Simulation summary

tetragonal CuLa2LiO2Se2 (space group P-4m2) was studied in MACE-MPA-0 (machine-learned potential), where its elastic stiffness coefficient c44 equals 29.87 GPa, its Poisson's ratio from the Hill-averaged bulk and shear moduli equals 0.283, its isotropic aggregate VP equals 4.402 km s⁻¹, its transverse elastic wave velocity in the polycrystal equals 2.420 km s⁻¹ and its Debye temperature from elastic constants equals 303.0 K. CdZn6O7 (space group R3m) was studied in MACE-MPA-0 (machine-learned potential), where its elastic stiffness coefficient c44 equals 28.57 GPa, its Poisson's ratio from the Hill-averaged bulk and shear moduli equals 0.364, its isotropic aggregate VP equals 5.442 km s⁻¹, its transverse elastic wave velocity in the polycrystal equals 2.516 km s⁻¹ and its Debye temperature from elastic constants equals 358.9 K. cubic AlNiRhTi (space group F-43m) was studied in BEEF-vdW, where its elastic stiffness coefficient c44 equals 91.45 GPa, its direction-averaged Drude plasma frequency equals 3.699 eV, its bulk resistivity × MFP, directional mean equals 10.26 10⁻¹⁶ Ω m² and its Poisson's ratio from the Hill-averaged bulk and shear moduli equals 0.385. Within PBEsol, rhombohedral ZnHg2Cd2Te5 (space group R3m) is found to have an elastic stiffness coefficient c44 of 13.36 GPa, a Poisson's ratio from the Hill-averaged bulk and shear moduli of 0.342, an isotropic aggregate VP of 3.065 km s⁻¹, a transverse elastic wave velocity in the polycrystal of 1.502 km s⁻¹ and a Debye temperature from elastic constants of 156.5 K. tetragonal In2AgLiS4 (space group I-4) was studied in PET-OMat-S (machine-learned potential), where its elastic stiffness coefficient c44 equals 24.16 GPa, its Poisson's ratio from the Hill-averaged bulk and shear moduli equals 0.326, its isotropic aggregate VP equals 4.019 km s⁻¹, its transverse elastic wave velocity in the polycrystal equals 2.044 km s⁻¹ and its Debye temperature from elastic constants equals 235.5 K. Within PET-MAD-S 1.6 (machine-learned potential), RaNiBr6 (space group R-3m) is found to have an elastic stiffness coefficient c44 of 11.82 GPa, a Poisson's ratio from the Hill-averaged bulk and shear moduli of 0.283, an isotropic aggregate VP of 2.650 km s⁻¹, a transverse elastic wave velocity in the polycrystal of 1.458 km s⁻¹ and a Debye temperature from elastic constants of 154.6 K. rhombohedral Pb8S3Se4Te (space group R3m) was studied in PET-MAD-S 1.6 (machine-learned potential), where its elastic stiffness coefficient c44 equals 38.49 GPa, its Poisson's ratio from the Hill-averaged bulk and shear moduli equals 0.292, its isotropic aggregate VP equals 3.218 km s⁻¹, its transverse elastic wave velocity in the polycrystal equals 1.744 km s⁻¹ and its Debye temperature from elastic constants equals 188.3 K. Within PET-OMAD-S (machine-learned potential), trigonal SnTl2STe2 (space group P3m1) is found to have an elastic stiffness coefficient c44 of 14.98 GPa, a Poisson's ratio from the Hill-averaged bulk and shear moduli of 0.369, an isotropic aggregate VP of 2.749 km s⁻¹, a transverse elastic wave velocity in the polycrystal of 1.254 km s⁻¹ and a Debye temperature from elastic constants of 137.7 K. Within MACE-MPA-0 (machine-learned potential), trigonal YLa3S6 (space group P3m1) is found to have an elastic stiffness coefficient c44 of 35.31 GPa, a Poisson's ratio from the Hill-averaged bulk and shear moduli of 0.373, an isotropic aggregate VP of 4.327 km s⁻¹, a transverse elastic wave velocity in the polycrystal of 1.947 km s⁻¹ and a Debye temperature from elastic constants of 220.1 K. trigonal RhIr2Mg6 (space group P-3m1) was studied in PET-OMAD-S (machine-learned potential), where its elastic stiffness coefficient c44 equals 38.04 GPa, its Poisson's ratio from the Hill-averaged bulk and shear moduli equals 0.283, its isotropic aggregate VP equals 4.587 km s⁻¹, its transverse elastic wave velocity in the polycrystal equals 2.521 km s⁻¹ and its Debye temperature from elastic constants equals 330.2 K. Within MACE-MPA-0 (machine-learned potential), tetragonal AuLiRh6Pt4 (space group I4/mmm) is found to have an elastic stiffness coefficient c44 of 104.5 GPa, a Poisson's ratio from the Hill-averaged bulk and shear moduli of 0.305, an isotropic aggregate VP of 4.496 km s⁻¹, a transverse elastic wave velocity in the polycrystal of 2.382 km s⁻¹ and a Debye temperature from elastic constants of 322.1 K. hexagonal ZnLaMg (space group P-62m) was studied in PET-OMat-S (machine-learned potential), where its elastic stiffness coefficient c44 equals 23.87 GPa, its Poisson's ratio from the Hill-averaged bulk and shear moduli equals 0.338, its isotropic aggregate VP equals 3.504 km s⁻¹, its transverse elastic wave velocity in the polycrystal equals 1.732 km s⁻¹ and its Debye temperature from elastic constants equals 196.3 K. tetragonal NiRuSc2 (space group P4/mmm) was studied in PBEsol, where its elastic stiffness coefficient c44 equals 53.97 GPa, its direction-averaged Drude plasma frequency equals 4.284 eV, its free-carrier plasma energy in the ab plane equals 3.845 eV, its Drude plasma energy ħω_p along the c axis equals 5.050 eV, its bulk resistivity × MFP, directional mean equals 16.04 10⁻¹⁶ Ω m² and its basal-plane ρλ equals 18.43 10⁻¹⁶ Ω m². tetragonal ZnPtY2 (space group P4/mmm) was studied in MACE-MPA-0 (machine-learned potential), where its elastic stiffness coefficient c44 equals 36.31 GPa, its Poisson's ratio from the Hill-averaged bulk and shear moduli equals 0.305, its isotropic aggregate VP equals 3.898 km s⁻¹, its transverse elastic wave velocity in the polycrystal equals 2.063 km s⁻¹ and its Debye temperature from elastic constants equals 244.8 K. Ti2Ta5Mo (space group I4/mmm) was studied in PET-OMAD-S (machine-learned potential), where its elastic stiffness coefficient c44 equals 29.23 GPa, its Poisson's ratio from the Hill-averaged bulk and shear moduli equals 0.421, its isotropic aggregate VP equals 3.846 km s⁻¹, its transverse elastic wave velocity in the polycrystal equals 1.418 km s⁻¹ and its Debye temperature from elastic constants equals 186.8 K. rhombohedral HfPbSc2O6 (space group R3) was studied in SevenNet-0 (machine-learned potential), where its elastic stiffness coefficient c44 equals 50.10 GPa, its Poisson's ratio from the Hill-averaged bulk and shear moduli equals 0.321, its isotropic aggregate VP equals 5.444 km s⁻¹, its transverse elastic wave velocity in the polycrystal equals 2.794 km s⁻¹ and its Debye temperature from elastic constants equals 392.8 K. Within PET-MAD-S 1.6 (machine-learned potential), RaPbSeO6 (space group P312) is found to have an elastic stiffness coefficient c44 of 42.91 GPa, a Poisson's ratio from the Hill-averaged bulk and shear moduli of 0.293, an isotropic aggregate VP of 4.406 km s⁻¹, a transverse elastic wave velocity in the polycrystal of 2.385 km s⁻¹ and a Debye temperature from elastic constants of 313.9 K. ZnNiP (space group F-43m) was studied in PBEsol, where its elastic stiffness coefficient c44 equals 46.74 GPa, its direction-averaged Drude plasma frequency equals 5.986 eV, its bulk resistivity × MFP, directional mean equals 8.370 10⁻¹⁶ Ω m², its Poisson's ratio from the Hill-averaged bulk and shear moduli equals 0.371, its isotropic aggregate VP equals 5.454 km s⁻¹ and its transverse elastic wave velocity in the polycrystal equals 2.469 km s⁻¹. tetragonal ZnPb6Se7 (space group I4/mmm) was studied in SevenNet-0 (machine-learned potential), where its elastic stiffness coefficient c44 equals 7.77 GPa, its Poisson's ratio from the Hill-averaged bulk and shear moduli equals 0.292, its isotropic aggregate VP equals 2.727 km s⁻¹, its transverse elastic wave velocity in the polycrystal equals 1.478 km s⁻¹ and its Debye temperature from elastic constants equals 159.7 K. Within MACE-MPA-0 (machine-learned potential), tetragonal AgMoHf2 (space group P4/mmm) is found to have an elastic stiffness coefficient c44 of 58.19 GPa, a Poisson's ratio from the Hill-averaged bulk and shear moduli of 0.325, an isotropic aggregate VP of 4.115 km s⁻¹, a transverse elastic wave velocity in the polycrystal of 2.097 km s⁻¹ and a Debye temperature from elastic constants of 261.4 K. Within r²SCAN, chalcopyrite CdSnAs2 (space group I-42d) is found to have an elastic stiffness coefficient c44 of 35.11 GPa, a maximum phonon frequency at Γ (simulation cell) of 226.6 1/cm, a Poisson's ratio from the Hill-averaged bulk and shear moduli of 0.299, an isotropic aggregate VP of 4.013 km s⁻¹, a transverse elastic wave velocity in the polycrystal of 2.147 km s⁻¹ and a Debye temperature from elastic constants of 234.1 K. Measurements on it find a transverse speed of sound of 2.06 km/s and a Debye temperature of 234 K (from lattice thermal conductivity and specific heat near 4 K). tetragonal Mg3BN3 (space group P4/mmm) was studied in PET-OMat-S (machine-learned potential), where its elastic stiffness coefficient c44 equals 34.48 GPa, its Poisson's ratio from the Hill-averaged bulk and shear moduli equals 0.290, its isotropic aggregate VP equals 8.180 km s⁻¹, its transverse elastic wave velocity in the polycrystal equals 4.449 km s⁻¹ and its Debye temperature from elastic constants equals 666.2 K. Within EAM (force field), tetragonal CoAg3 (space group I4/mmm) (remark: not the ground state) is found to have an elastic stiffness coefficient c44 of 65.29 GPa, a Poisson's ratio from the Hill-averaged bulk and shear moduli of 0.344, an isotropic aggregate VP of 4.261 km s⁻¹, a transverse elastic wave velocity in the polycrystal of 2.078 km s⁻¹ and a Debye temperature from elastic constants of 278.0 K. Within HSE06, cubic CuRuRhTa (space group F-43m) is found to have an elastic stiffness coefficient c44 of 129.8 GPa and a Poisson's ratio from the Hill-averaged bulk and shear moduli of 0.342. Within PET-MAD-S 1.6 (machine-learned potential), tetragonal Pt2Nb (space group I4/mmm) is found to have an elastic stiffness coefficient c44 of 80.69 GPa and a Poisson's ratio from the Hill-averaged bulk and shear moduli of 0.408. Zr2MoPt (space group Fm-3m) was studied in PBEsol, where its elastic stiffness coefficient c44 equals 72.19 GPa, its direction-averaged Drude plasma frequency equals 4.042 eV, its bulk resistivity × MFP, directional mean equals 15.98 10⁻¹⁶ Ω m², its Poisson's ratio from the Hill-averaged bulk and shear moduli equals 0.317, its isotropic aggregate VP equals 5.066 km s⁻¹ and its transverse elastic wave velocity in the polycrystal equals 2.620 km s⁻¹. Within GFN1-xTB (tight binding), Ga3BP4 (space group P-4m2) is found to have an elastic stiffness coefficient c44 of 51.93 GPa, a Poisson's ratio from the Hill-averaged bulk and shear moduli of 0.280, a Vickers hardness (empirical model) of 6.581 GPa, an isotropic aggregate VP of 6.285 km s⁻¹, a transverse elastic wave velocity in the polycrystal of 3.476 km s⁻¹ and a Debye temperature from elastic constants of 426.3 K. rhombohedral NaGeAs (space group R3m) was studied in SevenNet-l3i5+D3(BJ) (machine-learned potential), where its elastic stiffness coefficient c44 equals 13.82 GPa, its Poisson's ratio from the Hill-averaged bulk and shear moduli equals 0.264, its isotropic aggregate VP equals 3.410 km s⁻¹, its transverse elastic wave velocity in the polycrystal equals 1.932 km s⁻¹ and its Debye temperature from elastic constants equals 225.7 K. rhombohedral Lu2AsTe (space group R3m) was studied in SevenNet-0 (machine-learned potential), where its elastic stiffness coefficient c44 equals 31.15 GPa, its Poisson's ratio from the Hill-averaged bulk and shear moduli equals 0.304, its isotropic aggregate VP equals 3.521 km s⁻¹, its transverse elastic wave velocity in the polycrystal equals 1.870 km s⁻¹ and its Debye temperature from elastic constants equals 210.9 K. geikielite (TiMgO3) (space group R-3) was studied in r²SCAN, where its elastic stiffness coefficient c44 equals 89.14 GPa, its Poisson's ratio from the Hill-averaged bulk and shear moduli equals 0.274, its isotropic aggregate VP equals 8.951 km s⁻¹, its transverse elastic wave velocity in the polycrystal equals 4.992 km s⁻¹ and its Debye temperature from elastic constants equals 762.3 K. Experimentally, it has a longitudinal speed of sound of 8.38 km/s (ilmenite structure, polycrystal), a transverse speed of sound of 4.49 km/s (ilmenite structure, polycrystal) and a Debye temperature of 687 K (from elastic constants, from the density and sound velocities measured by Liebermann). Within r2SCAN+D3(BJ), trigonal HfVS3Se (space group P3m1) is found to have an elastic stiffness coefficient c44 of 14.43 GPa and a maximum local spin moment of 1.292 μB. In6PAs4Sb (space group P3m1) was studied in PET-OMAD-S (machine-learned potential), where its elastic stiffness coefficient c44 equals 13.03 GPa, its Poisson's ratio from the Hill-averaged bulk and shear moduli equals 0.334, its Vickers hardness (empirical model) equals 2.859 GPa, its isotropic aggregate VP equals 3.722 km s⁻¹, its transverse elastic wave velocity in the polycrystal equals 1.857 km s⁻¹ and its Debye temperature from elastic constants equals 202.4 K.